## CaCdO2 in R-3m
HSE06 results
theoretical lowest direct band-gap energy E_dir: 3.835 eV
experimental value: Cd0.5Ca0.5O (alloy, Fm-3m): optical gap = 2.83 eV

## Co3 Mo1 in Pm-3m
LDA results
net spin moment: 0.2 μB per atom

## Nb1 Rb1 Se3 in Cmc2₁
PBEsol results
volume per atom: 27 Å³/atom

## ordered In₀.₆₂₅Al₀.₃₇₅P in R3m
r2SCAN results
ΔH_f: -0.5 eV/atom

## ordered MnCd₀.₅Zn₀.₅O₂ in I-42m
HSE06 results
remark: not the ground state
ΔH_f: -1.6 eV/atom

## Cs3 I1 O1 in Pm-3m
r2SCAN results
volume per atom: 41 Å³/atom

## ordered Ba₀.₅Ca₀.₅F₂ in I4₁/amd
r2SCAN results
theoretical lowest direct band-gap energy E_dir: 7.577 eV

## C5 Nb2 Si2 Zr1 in P3m1
r2SCAN results
density of states N(E) averaged over approximately E_F ± 0.2 eV: 0.324 states/eV per atom

## Bi1 Fr2 H6 Rb1 in Fm-3m
r2SCAN results
conduction-band effective mass: 0.48 m0

## Li3 S3 Sb1 Te1 in R3m
HSE06 results
theoretical lowest direct band-gap energy E_dir: 2.610 eV

## Ga5 Hf1 Ir1 in P4/mmm
BEEF-vdW results
theoretical band gap: 0.0 eV

## GaBNAs in Amm2
PET-OMat-S+D3(BJ) (machine-learned potential) results
bulk modulus: 88 GPa